We ran SCAN on the lanthanum bismuth iron oxide LaBiFe2O6 [R32] (remark: doubtful: it includes the strain energy of another functional's geometry) and found that its E_form is -2.06 eV atom⁻¹.
When ScHS2 [Cmc21] (+1.5% biaxial strain parallel to (010)) is calculated with PET-OMat-S+D3(BJ) (machine-learned potential), the E_strained − E_unstrained is 2.762 meV per atom and the ⟨σ_∥⟩ (tension positive) is 1.575 GPa.
We ran r2SCAN meta-GGA on NaMnBi [P4/nmm] (-0.75% biaxial strain in the (110) plane) and found that its volume per atom is 26.0 Å³ per atom.
When Ti3B2Si [P63/mmc] is calculated with AM05, the calculated E_g is 0.00 eV.
When Li2HfMoO6 [R3] is calculated with GGA-PBE, the lattice parameter a is 5.203 angstrom, the unit-cell edge length c is 13.93 angstrom, the crystallographic density D_x is 5.862 g/cm^3 and the mean distance to the closest neighbouring atom is 1.951 angstrom.
When the titanium cobalt nickel silicide TiCoNiSi3 [R3m] (-2% biaxial strain parallel to (0001)) is calculated with PET-OMat-S (machine-learned potential), the volume per atom is 13.4 Å³ per atom.
When MnPSe3 [C2/m] (on the lattice of MnPS3) is calculated with GGA-PBE, the density of states N(E) averaged over approximately E_F ± 0.2 eV is 0.375 states/eV per atom, the spin polarisation near the Fermi level is 63.95 % and the highest spin magnetic moment among all atomic sites is 4.188 μ_B. Measurements on unstrained MnPSe3 (layered rhombohedral, R-3) find an ordered moment of 4.666 μB (powder, for Mn, 15 K, neutron magnetic PDF).
We ran GGA-PBE on 2H-silicon carbide (+3% biaxial strain parallel to (0001)) (remark: without LO-TO splitting) and found that its highest Γ-point phonon frequency is 795 cm^-1. In experiments on unstrained SiC (3-layer polytype, F-43m), the highest zone-centre phonon is 795 cm⁻¹ (Raman).
We ran DFT-LDA on a sheet of InScSTe2 (biaxially strained in plane by -2%) (remark: doubtful) and found that its ionization potential (IP) is 4.75 eV.
We ran GFN1-xTB (tight binding) on the niobium molybdenum selenide NbMo3Se8 [Pmm2] (remark: doubtful: it relaxed to a cell whose proportions differ from the given one's by over 8%; without LO-TO splitting) and found that its highest Γ-point phonon frequency is 290 cm^-1.
We ran GGA-PBE on GaAl3P2As2 [Pm] ((001)-plane biaxial strain: +2%, cell clamped out of plane) and found that its mean distance to the closest neighbouring atom is 2.432 angstrom, its min. P–1NN distance is 2.403 angstrom and its first-shell P bond distance (max.) is 2.455 angstrom.
When CuAu-ordered Ga0.5Al0.5N is calculated with DFT-LDA, the calculated E_g is 2.88 eV.
We ran GFN1-xTB (tight binding) on Ge4Si3C [Cm] (-3.6% biaxial strain parallel to (001)) and found that its volume per atom is 19.6 Å³ per atom.
We ran GGA-PBE on FeNi5 [P-3m1] (at 6 GPa) and found that its lattice parameter a is 2.472 angstrom, its unit-cell edge length c is 12.14 angstrom, its crystallographic density D_x is 9.033 g/cm^3, its mean distance to the closest neighbouring atom is 2.467 angstrom, its min. Fe–1NN distance is 2.472 angstrom and its first-shell Fe bond distance (max.) is 2.483 angstrom.
We ran Stillinger-Weber (force field) on Hg3S2Te [P3m1] and found that its volume per atom is 27.6 Å³ per atom.
When LiPSe2 [C2/m] is calculated with PET-OMat-S (machine-learned potential) (remark: without LO-TO splitting), the highest Γ-point phonon frequency is 382 cm^-1.
When GaB3N3P [Pmm2] is calculated with MACE-MPA-0+D3(BJ) (machine-learned potential), the volume per atom is 12.0 Å³ per atom.
When BaAg2TiSe4 [I222] (-3% biaxial strain in the (010) plane) is calculated with PET-MAD-S 1.6 (machine-learned potential), the volume per atom is 26.5 Å³ per atom.
When γ-CuTi-type ZrAg (-1.5% biaxial strain parallel to (100)) is calculated with r2SCAN meta-GGA, the volume per atom is 19.8 Å³ per atom. In experiments on unstrained ZrAg (P4/nmm), the volume is 19.85 Å³/atom (diffraction).
We ran PET-MAD-S 1.6 (machine-learned potential) on copper magnesium tin sulfide (Cu2MgSnS4) [I-4] (+3% biaxial strain parallel to (001)) and found that its E_strained − E_unstrained is 6.731 meV per atom and its ⟨σ_∥⟩ (tension positive) is 1.702 GPa.
We ran CHGNet 0.3.0 (machine-learned potential) on the lanthanum indium germanide La3In4Ge [I4/mcm] (+0.75% biaxial strain parallel to (110)) and found that its E_strained − E_unstrained is 0.415 meV per atom and its ⟨σ_∥⟩ (tension positive) is 0.311 GPa.
We ran MACE-MPA-0 (machine-learned potential) on BiPO5 [Cc] and found that its K_0 is 36 GPa.
When the magnesium scandium gallium oxide MgScGaO4 [R3m] (under uniaxial strain of +1.5% in the [0001] direction) is calculated with DFT-LDA, the E_strained − E_unstrained is 1.421 meV per atom and the axial stress under uniaxial loading (tensile positive) is 2.739 GPa.
We ran PET-MAD-S 1.6 (machine-learned potential) on the magnesium cadmium zinc telluride MgCd2Zn5Te8 [P3m1] and found that its E_form is -0.63 eV atom⁻¹.
We ran optB88-vdW on In2AlPSb2 [Cm] ((001)-plane biaxial strain: +1.6%, cell clamped out of plane) and found that its E_strained − E_unstrained is 5.135 meV per atom and its ⟨σ_∥⟩ (tension positive) is 1.613 GPa.
We ran GGA-PBE on the hafnium titanium carbide HfTi2C3 [C2/m] (under uniaxial strain of -2% in the [100] direction) and found that its lattice parameter a is 10.22 angstrom, its unit cell dimension b is 3.169 angstrom, its unit-cell edge length c is 8.905 angstrom, its crystallographic density D_x is 7.856 g/cm^3, its mean distance to the closest neighbouring atom is 2.182 angstrom and its min. Ti–1NN distance is 2.144 angstrom.
We ran HSE06@PBE on Sr2AgGaO4 [P4/mmm] (+4.5% shear strain between [110] and [001]) and found that its calculated minimum vertical band gap is 3.250 eV.
When bismuth antimonate (BiSbO4) [Cmmm] (+2.4% strain along the [010] axis, no transverse cell relaxation) is calculated with TPSS, the E_strained − E_unstrained is 5.496 meV per atom and the axial stress under uniaxial loading (tensile positive) is 5.025 GPa.
We ran PBE0 on ordered Sn0.25Ge0.75Te [C2/m] (under uniaxial strain of -1.2% in the [100] direction) (remark: doubtful: the k-points may have missed a band edge, or a crossing of bands) and found that its calculated E_g is 0.51 eV.
When sodium chromite (NaCrO2) [C2/m] (+3% strain along the [001] axis, no transverse cell relaxation) is calculated with MACE-MPA-0 (machine-learned potential), the E_strained − E_unstrained is 5.925 meV per atom and the axial stress under uniaxial loading (tensile positive) is 5.282 GPa.
When the platinum zinc germanide PtZnGe2 [P-3m1] is calculated with DFT-LDA, the electronic density of states at the Fermi level N(E_F) is 0.419 states/eV per atom and the avg. Fermi velocity v_F is 7.833 10⁵ m/s.
We ran GGA-PBEsol on MnAuSb [F-43m] (on the lattice of MnPtSb) and found that its magnetization M is 1.48 μB/atom.